Computed values

DFT-PBEsol run on CdZnCl4 (I-4), -1.5% biaxial strain in the (100) plane finished: lattice constant c = 10.38 Å, density = 3.224 g/cm³, mean distance to the nearest neighbour = 2.297 Å, shortest distance from Zn to its first shell of neighbours = 2.262 Å, longest distance from Zn to its first shell of neighbours = 2.263 Å
DFT-PBEsol run on SnS2 (I4/m) (remark: doubtful: the gap is so narrow that the bands may be inverted) finished: mean electron mass = 0.16 electron masses
DFT-PBEsol run on EuB6 (Pm-3m, cubic) finished: lattice constant a = 4.127 Å, density = 5.124 g/cm³, mean distance to the nearest neighbour = 1.853 Å [lab value: a = 4.184 Å (CaB6 type, single crystal, X-ray diffraction), density = 4.91 g/cm³ (cubic, 298 K)]
PET-OMat-S (machine-learned potential) run on Ag4CuInSn2 (Pm, monoclinic) finished: bulk modulus = 62 GPa
DFT-PBEsol run on BaSrZr2O6 (P4/mmm, tetragonal), P4/mmm order with 67% unlike pairs (remark: doubtful: the cells may differ in a second way, such as a distortion that only some of them made, so their differences needn't come from the stated change) finished: theoretical band gap = 3.15 eV
DFT-PBEsol run on HfSnS4 (P-4m2, tetragonal), at 1.5 GPa finished: volume = 20.4 Å³ per atom
BLYP run on CoNi4Si10 (R-3m, rhombohedral), +2.4% biaxial strain in the (0001) plane, other dimensions held finished: density of states within about 0.4 eV of the Fermi level = 0.242 states/eV per atom
DFT-PBEsol run on CaNi5 (P6/mmm, hexagonal) finished: density of states within about 0.2 eV of the Fermi level = 1.257 states/eV per atom, spin polarisation near the Fermi level = -51.89 %, largest spin moment on one atom = 0.512 μB
PET-OMat-S (machine-learned potential) run on CoNi7SiGe7 (Cm, monoclinic) finished: shear modulus (Hill average) = 51.96 GPa, Young's modulus (Hill average) = 138.7 GPa, Poisson's ratio (Hill average) = 0.335, longitudinal speed of sound in a polycrystal = 5.179 km/s, transverse speed of sound in a polycrystal = 2.581 km/s, elastic Debye temperature = 363.1 K
DFT (LDA) run on tetragonal PbTiO3 (P4mm, tetragonal), +1.6% biaxial strain in the (001) plane finished: energy relative to the unstrained cell = 5.420 meV/atom, mean in-plane stress, positive in tension = 4.677 GPa
DFT-r2SCAN run on Sr2HgB2O6 (R-3m, rhombohedral) finished: mean electron mass = 0.38 electron masses
r2SCAN+rVV10 run on AgInBi (Imm2, orthorhombic) finished: density of states within about 0.2 eV of the Fermi level = 0.414 states/eV per atom, mean Fermi velocity = 9.883 10⁵ m/s
DFT-PBEsol run on pyrargyrite (Ag3SbS3), -1.6% biaxial strain in the (0001) plane finished: lattice constant a = 10.47 Å, lattice constant c = 9.370 Å, density = 6.069 g/cm³, mean distance to the nearest neighbour = 2.414 Å, shortest distance from Sb to its first shell of neighbours = 2.503 Å, longest distance from Sb to its first shell of neighbours = 2.503 Å [lab value: unstrained Ag3SbS3 (R3c): a = 11.052, c = 8.718 Å (299 K, powder XRD); unstrained Ag3SbS3 (pyrargyrite, R3c): density = 5.8 g/cm³ (specific gravity)]
r2SCAN+rVV10 run on ZrTe2 (P-3m1) finished: density of states within about 0.2 eV of the Fermi level = 0.209 states/eV per atom, mean Fermi velocity = 3.978 10⁵ m/s
DFT-PBEsol run on HgTiN2 (P63/mmc, hexagonal) finished: volume = 16.2 Å³ per atom
WC run on Pb2CdSe3 (P-3m1, trigonal) finished: hole mass (harmonic mean over directions) = 0.358 m_e